Computed values

Formula & Space group & Case & Theory & Remark & Volume per atom [A^3/atom] & experiment \\
\hline
Ca$_{4}$BiS$_{2}$I & No. 139 & - & MS-PBEl & - & 29.9 & - \\
Cu$_{2}$PbSe$_{2}$Te & No. 44 & - & r²SCAN & - & 26.0 & - \\
Y2AgHgGa4Al2 & C222 & - & HSE06 & - & 19.6 & - \\
ZrGeO4 & I41/a & - & PET-MAD-S 1.6 (machine-learned potential) & - & 10.5 & volume = 10.41 Å³/atom (diffraction) \\
Sc$_{2}$Ag$_{3}$ & No. 139 & - & r²SCAN & - & 19.2 & - \\
ordered Mg$_{0.5}$Cd$_{0.5}$S$_{0.5}$Se$_{0.5}$ & No. 156 & at 1 GPa & PBEsol & - & 24.9 & - \\
TiOsIrIn & No. 216 & - & PET-OMAD-S (machine-learned potential) & - & 15.4 & - \\
SnGe3C2 & P3m1 & -1.6% biaxial strain in the (0001) plane & HSE06 & - & 16.4 & - \\
CdHg$_{6}$Se$_{5}$Te$_{2}$ & No. 160 & - & PBEsol & - & 30.3 & - \\
AlSb & - & - & optB88-vdW & - & 30.2 & volume = 28.86 Å³/atom (diffraction) \\
Ag$_{2}$HgPbTe$_{4}$ & No. 121 & - & PBEsol & - & 33.7 & - \\
ordered AlP$_{0.2}$As$_{0.2}$Sb$_{0.6}$ & No. 44 & at 3 GPa & r2SCAN+D3(BJ) & - & 24.7 & - \\
ordered Mg$_{0.5}$Cd$_{0.5}$S & No. 160 & - & mBEEF & - & 24.1 & - \\
Zr$_{5}$NbAu$_{2}$ & No. 115 & - & r²SCAN & - & 20.3 & - \\
Pt$_{3}$Ni$_{2}$Au & No. 123 & at 2.5 GPa & r²SCAN & doubtful & 14.1 & - \\
In$_{2}$NP & No. 160 & - & r²SCAN & - & 20.4 & - \\
AlLaAg$_{2}$ & No. 166 & - & SCAN+rVV10 & - & 22.5 & - \\
Ca$_{2}$LaSe$_{3}$ & No. 71 & - & PET-OMAD-S (machine-learned potential) & - & 26.0 & - \\
CuGaSn & No. 216 & - & rev-vdW-DF2 & - & 19.5 & - \\
rocksalt MgSe & - & +4.5% biaxial strain in the (110) plane & PET-OMAD-S+D3(BJ) (machine-learned potential) & - & 20.7 & - \\
HgHI & No. 1 & - & optB88-vdW & - & 28.8 & - \\
Ba$_{2}$SeH$_{2}$ & No. 69 & - & r²SCAN & - & 24.3 & - \\
NaSnH & No. 11 & - & HSE06 & - & 21.8 & - \\
Ge2MnTe4 & C2/m & - & r²SCAN & - & 28.0 & - \\